DFT results

crystal; space group; functional; volume [Å³ per atom]; experiment
AgBeSiP5; I-4; HSEsol; 17; -
ordered W0.8Mo0.2C; P-6m2; DFT (r2SCAN); 10; -
Ru3AlSn2; P-3m1; DFT (r2SCAN); 15; -
Na4Mn2(P2O7)F6; P2/c; r²SCAN+U; 12; volume 12.07 Å³/atom (293 K, diffraction)
β-germanium telluride; -; DFT (PBE); 27; volume 27.16 Å³/atom (diffraction)
Dy3CoGaS7; P63; DFT (r2SCAN); 20; -
lithium thiogermanate; P-1; DFT (r2SCAN); 19; Li4GeS4 (Pnma): volume 18.59 Å³/atom (diffraction)
CsRb(SCN)2; P1; DFT (r2SCAN); 26; -
NaAgTe; P4/nmm; HSEsol; 25; -
Li4SrTe3; R-3m; DFT (PBE); 27; -
BaZnSe2; I-42d; HSEsol; 27; -
BaPtH6; R-3; r²SCAN+rVV10; 12; -